Computed values

When CdZr3C in #221 is calculated with HSE06, the volume is 19 Å³ per atom.
We ran LDA on BaPtSi3 in I4mm and found that its volume is 19 Å³ per atom.
We ran PBEsol on PbSrTl2Br6 in #146 and found that its volume is 38 Å³ per atom.
We ran PBEsol+D3(BJ) on AlSiP in P3m1 (-3% biaxial strain in the (0001) plane) and found that its volume is 19 Å³ per atom.
When VNi in P21/m (-0.8% uniaxial strain along [010]) is calculated with PBEsol, the volume is 11 Å³ per atom.
When SiBr2Cl in #12 (at 1.5 GPa) is calculated with LDA, the volume is 25 Å³ per atom.
We ran r2SCAN on Bi2Mg2Sr in #139 and found that its volume is 31 Å³ per atom.
Experimentally, unstrained SrCO3 (Pnma) has a volume of 12.76 Å³/atom (diffraction). We ran r2SCAN on SrCO3 in #160 (-1.5% uniaxial strain along [0001]) and found that its volume is 13 Å³ per atom.
We ran vdW-DF2 on WCaRaBaO6 in #216 and found that its volume is 16 Å³ per atom.
When Mg4Na2Cs2SbAs3 in #107 is calculated with PET-MAD-S 1.6 (machine-learned potential), the volume is 30 Å³ per atom.
We ran PBEsol on MoW2TaN4 in #25 and found that its volume is 10 Å³ per atom.
We ran SevenNet-l3i5 (machine-learned potential) on Al4CdAs4S in #160 (+1% biaxial strain in the (10-10) plane) and found that its volume is 24 Å³ per atom.
We ran HISS on Cu2CdGeSTe3 in Cm and found that its volume is 26 Å³ per atom.
We ran PBEsol on ZrRh2 in P63/mmc and found that its volume is 16 Å³ per atom.
When In2Ir2B in #71 (at 4.5 GPa) is calculated with LDA, the volume is 15 Å³ per atom.
When CuScBaTe3 in #63 is calculated with PET-OMAD-S (machine-learned potential), the volume is 28 Å³ per atom.
When Al2In2NAs3 in #156 is calculated with PET-MAD-S 1.6 (machine-learned potential), the volume is 22 Å³ per atom.
We ran HISS on InLuSe2 in #160 (-0.5% biaxial strain in the (0001) plane) and found that its volume is 28 Å³ per atom.
We ran rVV10 on 3R-NbS2 (-0.5% biaxial strain in the (0001) plane) and found that its volume is 20 Å³ per atom.
When AlMoNbW in #99 is calculated with PBEsol, the volume is 16 Å³ per atom.
We ran r2SCAN on AlGa3BP5 in #44 and found that its volume is 18 Å³ per atom.
When Cr3S2 in #139 is calculated with BEEF-vdW, the volume is 14 Å³ per atom.
When MgKRbH4 in #107 (at 20 GPa) is calculated with PBEsol, the volume is 11 Å³ per atom.
We ran PBEsol on SnHfZn2O6 in #14 and found that its volume is 11 Å³ per atom.
When In3GaTeSe2S in Cm is calculated with HSE06+D3(BJ), the volume is 28 Å³ per atom.
We ran r2SCAN+rVV10 on MoScN3 in #40 (+3% biaxial strain in the (100) plane) and found that its volume is 13 Å³ per atom.
We ran r2SCAN on CuCsTe in #194 and found that its volume is 34 Å³ per atom.
We ran HISS on Sn2PbSi5 in Cm and found that its volume is 25 Å³ per atom.
Experiment gives TiTe (P63/mmc) a volume of 20.34 Å³/atom (diffraction). When TiTe in #109 is calculated with r2SCAN+SOC, the volume is 21 Å³ per atom.
When unstrained Ga2Se2Te (I41md) is measured, the volume is 28.26 Å³/atom (diffraction). When Ga2Se2Te in #109 (+0.5% uniaxial strain along [001]) is calculated with B3PW91, the volume is 30 Å³ per atom.
We ran AM05 on GaIn2AlS2Se4 in #1 and found that its volume is 27 Å³ per atom.
We ran r2SCAN+SOC on Ir3Mg2Sb in #164 and found that its volume is 15 Å³ per atom.